orthorhombic PbHgSe₂ (Amm2, #38), 2 GPa by hybrid DFT (HSE06) -> theoretical bandgap 0.00 eV
cubic Co₃RhAl₄ (Im-3m, #229) by MACE-MPA-0 (machine-learned potential) -> minimum optical phonon frequency ω_min at the Γ point (imaginary modes negative) 161.6 cm-1
tetragonal Ag₃PS₄ (I-42m, #121) by PET-OMat-S (machine-learned potential) -> G_Hill 14.58 GPa, polycrystalline Young's modulus (Hill) 40.03 GPa, C11 68.14 GPa, C12 46.82 GPa, C13 44.68 GPa, C33 65.11 GPa
wurtz-stannite Ag₂HgGeS₄ by hybrid DFT (HSE06) -> theoretical bandgap 1.40 eV
CoPb8 (P-62m), on the lattice of CoIn8 by DFT (PBEsol) -> theoretical bandgap 0.00 eV
triclinic Cr₃Se₄ (P-1, #2), under biaxial strain of -1.5% in the (001) plane by DFT (PBEsol) -> density of states within about 0.4 eV of the Fermi energy 0.509 states/eV per atom, largest single-site spin moment (m_max) 2.649 μB, ΔE vs. the undeformed cell 2.806 meV atom⁻¹, mean in-plane stress (negative in compression) -1.665 GPa; vs lab value: unstrained Cr3Se4 (C2/m): ordered moment 3 μB (for Cr, 4.2 K, Cr II site)
trigonal HfTi₂SnS₈ (P3m1, #156) by hybrid DFT (HSE06) -> theoretical bandgap 1.25 eV
Ag3AuIn8 (I4/m) by HSE12 (remark: doubtful: it includes the strain energy of another functional's geometry) -> energy relative to the P422 ordering 0.675 meV atom⁻¹
Fe3PtO (Pm-3m), spins 120° order by DFT (LDA) -> density of states within about 0.2 eV of the Fermi energy 1.475 states/eV per atom, largest single-site spin moment (m_max) 1.989 μB, ΔE vs. the FM-start solution 219.8 meV per Fe atom
orthorhombic GaSc₂N₃ (Cmcm, #63), Cmcm-ordered, unlike-pair fraction 67% by hybrid DFT (HSE06) -> theoretical smallest direct gap 2.641 eV
monoclinic Sb₂O₃ (P2₁/m, #11), 6 GPa by r²SCAN+D3(BJ) -> cell volume per atom 14.9 Å³ per atom; vs lab value: Sb2O3 (Fd-3m) at ambient pressure: volume 17.34 Å³/atom (diffraction)
monoclinic CoCrRhSe₄ (Cm, #8) by DFT (PBEsol) -> cell volume per atom 16.7 Å³ per atom
Pd by DFT (r2SCAN) (remark: doubtful: the differences between the cells may be largely numerical noise or rounding) -> B0 186 GPa; vs lab value: bulk modulus 181 GPa (fcc)
Al₂Si₂P₃Br₃, 2D sheet by DFT (PBEsol) -> theoretical smallest direct gap 2.474 eV
tetragonal Mo₃Mn₂ (P4/mmm, #123) by DFT (r2SCAN) (remark: doubtful) -> cell volume per atom 14.6 Å³ per atom
TlLiHgTe2 (I-4m2) by DFT (PBEsol) -> electron band mass 0.44 m₀
hexagonal TiNbMo₂S₈ (P-6m2, #187), at the lattice parameters of ZrNbMo₂S₈ by GFN1-xTB (tight binding) -> density of states within about 0.4 eV of the Fermi energy 0.394 states/eV per atom
trigonal Ga₈P₄As₃Sb (P3m1, #156) by hybrid DFT (HSE06) -> theoretical bandgap 0.46 eV
orthorhombic La₃Rh₂ZnGa₂ (Amm2, #38) by DFT (PBEsol) -> a 4.052 Å, lattice parameter b 12.30 Å, c-axis length 7.126 Å, ρ 7.734 g/cm3, ⟨dNN⟩ 2.837 Å
trigonal InGa₃NSb₃ (P3m1, #156) by DFT (LDA) -> density of states within about 0.2 eV of the Fermi energy 0.256 states/eV per atom
trigonal Mg₂PbCl₆ (P-31m, #162) by DFT (LDA) -> theoretical bandgap 3.93 eV
CsVF6 (F-43m) by hybrid DFT (HSE06) -> theoretical bandgap 5.22 eV
orthorhombic Y₂ScInN₄ (Cmmm, #65) by DFT (LDA) -> cell volume per atom 12.8 Å³ per atom
orthorhombic MgZnLa₂Ge₂ (Immm, #71) by hybrid DFT (HSE06) -> density of states within about 0.2 eV of the Fermi energy 0.415 states/eV per atom, G_Hill 41.13 GPa, polycrystalline Young's modulus (Hill) 100.4 GPa, VRH Poisson's ratio 0.221, longitudinal sound velocity vl (polycrystalline) 4.435 km s⁻¹, speed of sound (shear waves, polycrystal) 2.655 km s⁻¹